{"compound": "HfTi₅N₆", "space_group": "P3̄1m, no. 162", "method": "MACE-MPA-0 (machine-learned potential)", "volume [Å³/atom]": 10.3}
{"compound": "B2 PdIn", "method": "DFT-PBEsol", "volume [Å³/atom]": 17.4}
{"compound": "Ta₂Te₅", "space_group": "I4/mmm, no. 139", "method": "MACE-MPA-0 (machine-learned potential)", "volume [Å³/atom]": 50.6}
{"compound": "InBNP", "space_group": "P3m1", "method": "DFT-r2SCAN", "volume [Å³/atom]": 13.9}
{"compound": "PbBiScTe₄", "space_group": "I4̄m2, no. 119", "method": "PET-MAD-S 1.6 (machine-learned potential)", "volume [Å³/atom]": 34.9}
{"compound": "ScInAl₄N₆", "space_group": "Cm, no. 8", "system": "(010) in-plane biaxial strain of +1.5%", "method": "DFT-PBEsol", "volume [Å³/atom]": 12.0}
{"compound": "SnZnO2", "space_group": "R-3m", "method": "SevenNet-l3i5 (machine-learned potential)", "volume [Å³/atom]": 13.0}
{"compound": "In₃ScO₆", "space_group": "R3, no. 146", "method": "DFT-PBEsol", "volume [Å³/atom]": 12.5}
{"compound": "Zr₂Co₂PSb", "space_group": "R3m, no. 160", "system": "under 1.5 GPa", "method": "SevenNet-l3i5 (machine-learned potential)", "volume [Å³/atom]": 17.5}
{"compound": "GaAlNAs", "space_group": "Pmm2, no. 25", "method": "SCAN", "volume [Å³/atom]": 16.0}
{"compound": "pyrite-type palladium diselenide", "method": "DFT-PBE", "volume [Å³/atom]": 20.5, "measured": "PdSe2 (Pbca): volume 21.20 Å³/atom (diffraction)"}
{"compound": "Cd₃Sc₂O₆", "space_group": "R3m, no. 160", "method": "DFT (LDA)", "volume [Å³/atom]": 13.7}
{"compound": "BaAlGe", "space_group": "P6̄m2, no. 187", "system": "(0001) in-plane biaxial strain of +1.5%", "method": "PET-OMAD-S (machine-learned potential)", "volume [Å³/atom]": 28.1}
{"compound": "Cu₂ClI", "space_group": "R3̄m, no. 166", "method": "DFT (LDA)", "volume [Å³/atom]": 18.2}
{"compound": "SiGe5N8", "space_group": "Pm", "system": "-0.75% uniaxial strain along [001]", "method": "PET-OMAD-S (machine-learned potential)", "volume [Å³/atom]": 12.0}
{"compound": "AsGa2AlN4", "space_group": "P-4m2", "method": "DFT-PBE", "volume [Å³/atom]": 12.7}
{"compound": "LiIn", "space_group": "Pm3̄m, no. 221", "method": "optB88-vdW", "volume [Å³/atom]": 19.9, "measured": "LiIn (Fd-3m): volume 19.53 Å³/atom (diffraction)"}
{"compound": "Nb₂AlCN₂", "space_group": "I4mm, no. 107", "method": "DFT-PBEsol", "volume [Å³/atom]": 10.1}
{"compound": "Hf₃ZrO₈", "space_group": "P4̄m2, no. 115", "system": "(100) in-plane biaxial strain of +2%", "method": "DFT-PBEsol", "volume [Å³/atom]": 11.2}
{"compound": "W (wolfram)", "space_group": "Fm3̄m, no. 225", "method": "GFN1-xTB (tight binding)", "volume [Å³/atom]": 16.9, "measured": "W (Im-3m): volume 15.85 Å³/atom (298 K, diffraction)"}
{"compound": "Pd (palladium)", "method": "DFT (LDA)", "volume [Å³/atom]": 14.1, "measured": "volume 14.71 Å³/atom (diffraction)"}
{"compound": "CdPbS₂", "space_group": "P4/mmm, no. 123", "system": "under 4 GPa", "method": "PET-OMat-S (machine-learned potential)", "volume [Å³/atom]": 22.7}
{"compound": "In3AlO6", "space_group": "R3", "method": "MACE-MPA-0+D3(BJ) (machine-learned potential)", "volume [Å³/atom]": 11.7}
{"compound": "HgSb", "space_group": "Pbca, no. 61", "method": "DFT-PBEsol", "volume [Å³/atom]": 28.8}